First-principles data

At the GGA-PBE level, MgCuPCl (Pmm2) shows a longest distance from Mg to its first shell of neighbours of 2.501 Å.

According to PET-OMat-S (machine-learned potential), Ba2 Fe1 Te3 (P6̄, #174) has a lowest optical phonon at the zone centre (negative if imaginary) of -26.47 cm⁻¹.

According to GGA-PBE, Cd2V2O7 (C2/m) (-3.6% biaxial strain in the (001) plane) has a volume of 14.2 Å³ per atom. Measurements on unstrained Cd2V2O7 (P-1) find a volume of 12.79 Å³/atom (296 K, diffraction).

According to CHGNet 0.3.0 (machine-learned potential), ordered Si₀.₃₇₅Ge₀.₆₂₅ (P4̄3m, #215) has a volume of 22.6 Å³ per atom.

According to revTPSS, Li2 Nb1 O6 Ta1 (Fm3̄m, #225) has a volume of 12.3 Å³ per atom.

At the LDA level, a nanosheet of niobium diselenide shows a work function of 5.77 eV.

At the GGA-PBE level, InGaAlP3 (P3m1) shows an energy of formation of -0.40 eV per atom.

At the LDA level, Co3PtTe4 (P2/m) shows a calculated band gap of 0.00 eV.

According to PBE+D3(BJ), Cu1 I2 O2 Sr2 (I4/mmm, #139) (under uniaxial strain of -1.6% in the [110] direction) has a volume of 22.6 Å³ per atom.

According to GGA-PBE, Fe2 Mn1 Pd3 (P4/mmm, #123) (applied [001]–[100] shear of +1.5%) has a mean distance to the nearest neighbour of 2.676 Å, a shortest distance from Mn to its first shell of neighbours of 2.709 Å and a longest distance from Mn to its first shell of neighbours of 2.775 Å.

At the PET-OMat-S (machine-learned potential) level, Ni2AgCu3 (Pm) (+2.4% biaxial strain in the (001) plane) shows an energy relative to the unstrained cell of 11.41 meV/atom and a mean in-plane stress, positive in tension of 5.782 GPa.

According to GGA-PBEsol, ordered TaAs₁.₅P₀.₅ (Cm, #8) (under uniaxial strain of -2% in the [001] direction) has a lowest optical phonon at the zone centre (negative if imaginary) of 124.6 cm⁻¹.

According to PBE+D3, alpha-silicon nitride has a mean electron mass of 0.70 electron masses. When Si3N4 (amorphous) is measured, the electron mass is 0.5 m_e (film, approximate value).

According to GGA-PBE, Ge1 Si1 Ti1 Zr1 (Pmmm, #47) (under uniaxial strain of +3% in the [001] direction) has a volume of 17.5 Å³ per atom.

According to r²SCAN, ferric vanadate-II (remark: not the ground state) has a longest distance from V to its first shell of neighbours of 1.778 Å.

At the CHGNet 0.3.0+D3(BJ) (machine-learned potential) level, Pt1 S2 Se2 Zr1 (C2/m, #12) (+1% biaxial strain parallel to (100), zero out-of-plane strain) shows an energy relative to the unstrained cell of 1.210 meV/atom and a mean in-plane stress, positive in tension of 0.934 GPa.

According to rSCAN, Ge4 S1 Se1 Te2 (Pm, #6) has a hole mass (harmonic mean over directions) of 0.321 m_e.

At the SCAN level, Na2CuF4 (P21/c) (+3% uniaxial strain along [010], other dimensions held) (remark: doubtful) shows a mean electron mass of 6.54 electron masses.

At the r²SCAN level, Fe1 Na1 O6 Y2 (R3̄, #148) shows a mean electron mass of 1.91 electron masses.

According to PET-OMat-S (machine-learned potential), As1 Cd1 Li1 O4 (I4̄, #82) has a lowest optical phonon at the zone centre (negative if imaginary) of 119.4 cm⁻¹.

According to PET-OMat-S (machine-learned potential), cesium strontium bromide (P1, #1) has a volume of 44.1 Å³ per atom.

At the PBE+D3(BJ) level, Ca1 F4 Pb1 (P4/nmm, #129) (remark: doubtful) shows a hole mass (harmonic mean over directions) of 3.247 m_e.

According to GFN1-xTB (tight binding), Ge1 N8 Si4 Sn1 (P1, #1) (under uniaxial strain of +1.2% in the [100] direction) has an energy relative to the unstrained cell of 1.169 meV/atom and a uniaxial stress, positive in tension of 2.784 GPa.

According to rev-vdW-DF2, Sn1 Te3 Zn2 (P3m1, #156) has a density of 5.218 g/cm³, a mean distance to the nearest neighbour of 2.722 Å, a lattice constant a of 4.354 Å, a lattice constant c of 12.26 Å and a mean distance from the Sn site to its 4 nearest neighbours of 3.127 Å.

At the PW91 level, indium bismuthide (R3̄m, #166) shows a density of states within about 0.2 eV of the Fermi level of 0.610 states/eV per atom and a mean Fermi velocity of 10.65 10⁵ m/s.

At the GGA-PBEsol level, Cd1 Cu1 (Fd3̄m, #227) shows a density of states within about 0.2 eV of the Fermi level of 0.260 states/eV per atom and a mean Fermi velocity of 13.60 10⁵ m/s.

At the TASK level, C5 Hf1 Si4 (I4̄m2, #119) shows a mean electron mass of 0.29 electron masses.

At the LDA level, Pd2 Zn3 (P4/mmm, #123) (in the unit cell of Pd₂Cu₃) shows a mean distance to the nearest neighbour of 2.515 Å and a mean distance from the Zn site to its first shell of neighbours of 2.564 Å.

According to PET-OMat-S (machine-learned potential), ordered In₀.₅Sc₀.₅N (Cm, #8) has a bulk modulus of 126 GPa.

At the PET-OMAD-S (machine-learned potential) level, N8 Nb2 Ti3 W3 (P3m1, #156) (under biaxial strain of +3% in the (0001) plane) shows a volume of 10.4 Å³ per atom.

According to LAK, Mo1 N2 Zr1 (P6̄m2, #187) has a density of states within about 0.2 eV of the Fermi level of 0.170 states/eV per atom and a mean Fermi velocity of 2.109 10⁵ m/s.

At the GGA-PBEsol level, Ba3 Fe2 O5 S1 (P4/mmm, #123) shows an energy of formation of -2.01 eV per atom.